## tetragonal KMgSb (P4/nmm), -1% biaxial strain in the (001) plane
DFT (PBE) results
lattice constant a: 4.793 Å
lattice constant c: 8.406 Å
density: 3.184 g/cm³
mean distance to the nearest neighbour: 3.162 Å
shortest distance from K to its first shell of neighbours: 3.616 Å
longest distance from K to its first shell of neighbours: 3.804 Å
experiment: unstrained KMgSb (P4/nmm): a = 4.812, c = 8.202 Å (diffraction)

## orthorhombic CsCaI2Br (Pmmm), -1% biaxial strain in the (001) plane
DFT (PBEsol) results
lattice constant a: 4.426 Å
lattice constant b: 5.492 Å
lattice constant c: 8.295 Å
density: 4.173 g/cm³
mean distance to the nearest neighbour: 3.155 Å
shortest distance from Br to its first shell of neighbours: 2.746 Å
experiment: CsCaI2Br (phase not stated): density = 3.9 g/cm³ (single crystal, Eu-doped)

## tetragonal La2FeAlO6 (P4/mmm), at 5 GPa
DFT (PBE) results
lattice constant a: 3.791 Å
lattice constant c: 7.644 Å
density: 6.903 g/cm³
mean distance to the nearest neighbour: 2.047 Å

## trigonal ordered Mg0.5Zn0.5S0.5Se0.5 (P3m1)
DFT (PBEsol) results
lattice constant a: 3.982 Å
lattice constant c: 13.10 Å
density: 3.704 g/cm³
mean distance to the nearest neighbour: 2.398 Å
shortest distance from Se to its first shell of neighbours: 2.447 Å
longest distance from Se to its first shell of neighbours: 2.577 Å

## trigonal ordered ZnTe0.25S0.25Se0.5 (P3m1), -1% biaxial strain in the (0001) plane
r2SCAN meta-GGA results
lattice constant a: 3.996 Å
lattice constant c: 39.96 Å
density: 5.221 g/cm³
mean distance to the nearest neighbour: 2.427 Å
shortest distance from Te to its first shell of neighbours: 2.551 Å
longest distance from Te to its first shell of neighbours: 2.636 Å

## tetragonal SrCo2P2 (I4/mmm), -0.8% uniaxial strain along [001]
DFT (PBEsol) results
lattice constant a: 3.729 Å
lattice constant c: 11.36 Å
density: 5.625 g/cm³
mean distance to the nearest neighbour: 2.377 Å
shortest distance from Co to its first shell of neighbours: 2.187 Å
longest distance from Co to its first shell of neighbours: 2.187 Å
experiment: unstrained SrCo2P2 (I4/mmm): a = 3.776, c = 11.625 Å (synchrotron powder X-ray diffraction at 10 K)

## orthorhombic ordered Zr0.5Hf0.5Cu (Pmma), at 4 GPa
DFT (PBE) results
lattice constant a: 4.098 Å
lattice constant b: 3.179 Å
lattice constant c: 10.35 Å
density: 9.770 g/cm³
mean distance to the nearest neighbour: 2.626 Å
shortest distance from Hf to its first shell of neighbours: 2.728 Å

## trigonal ordered W0.5Mo0.5Se0.5S0.5Te (P3m1), +3% biaxial strain in the (0001) plane
rev-vdW-DF2 results
lattice constant a: 3.484 Å
lattice constant c: 26.26 Å
density: 7.775 g/cm³
mean distance to the nearest neighbour: 2.594 Å
shortest distance from Mo to its first shell of neighbours: 2.468 Å
longest distance from Mo to its first shell of neighbours: 2.742 Å

## orthorhombic NiZnGeO4 (Pnma)
PBE+U results
lattice constant a: 10.42 Å
lattice constant b: 6.082 Å
lattice constant c: 4.989 Å

## monoclinic SrNi2Bi2 (P21/m)
DFT (PBE) results
lattice constant a: 4.775 Å
lattice constant b: 4.658 Å
lattice constant c: 10.40 Å
β of the conventional cell: 91.90 °

## orthorhombic ZrMoMn (Amm2)
DFT (PBE) results
lattice constant a: 8.364 Å
lattice constant b: 5.237 Å
lattice constant c: 9.021 Å

## γ-MoC (P-6m2)
DFT (PBE) results
lattice constant a: 2.917 Å
lattice constant c: 2.828 Å
density: 8.605 g/cm³
mean distance to the nearest neighbour: 2.199 Å
shortest distance from Mo to its first shell of neighbours: 2.199 Å
longest distance from Mo to its first shell of neighbours: 2.199 Å
experiment: a = 2.898, c = 2.809 Å (γ, hexagonal, possibly oxygen-stabilised), density = 8.65 g/cm³ (γ, hexagonal)